Computed values

When iron platinum [P-6m2] is calculated with PW91, the N(E) within ~0.2 eV of EF is 0.899 states/eV per atom, the Fermi-surface average of vF is 3.633 10⁵ m/s, the spin polarization near EF is -60.14 % and the largest local magnetic moment (spin contribution) is 2.917 μ_B. In the lab, FePt (CuAuI type, P4/mmm) shows an ordered moment of 2.8 μB (for Fe, 300 K, atomically ordered).

When an isolated sheet of HSnPO3 is calculated with HSE06@PBE, the calculated minimum vertical band gap is 5.340 eV.

We ran PBE on SnSiC2 [P3m1] (P3m1 order with 12% unlike pairs) (remark: doubtful: it includes the strain energy of another functional's geometry) and found that its E_rel (reference: P3m1 ordering, 25% unlike pairs) is 6.788 meV per atom.

We ran WC on ordered SnGe2Ta0.5Nb1.5Sb [I4mm] and found that its formation energy per atom is -0.3 eV/atom.

We ran HSE06 on tin(IV) oxide [P4_2/nmc] and found that its calculated bandgap energy is 2.7 eV. Measurements on SnO2 (tetragonal) find a band gap of 3.6 eV (bulk value).

We ran HSE06 on ordered InAs0.75P0.25 [P-43m] and found that its calculated bandgap energy is 0.4 eV.

We ran HSE06 on CuNbO3 [R-3c] ((0001) plane strained biaxially by -2%) and found that its calculated minimum vertical band gap is 1.370 eV. As measured, unstrained CuNbO3 (C2/m) has a smallest direct gap of 2.09 eV (powder, diffuse reflectance).

We ran PBEsol on HfMoS2Te2 [P3m1] ((0001) plane strained biaxially by +1.6%) and found that its N(E) within ~0.2 eV of EF is 0.378 states/eV per atom.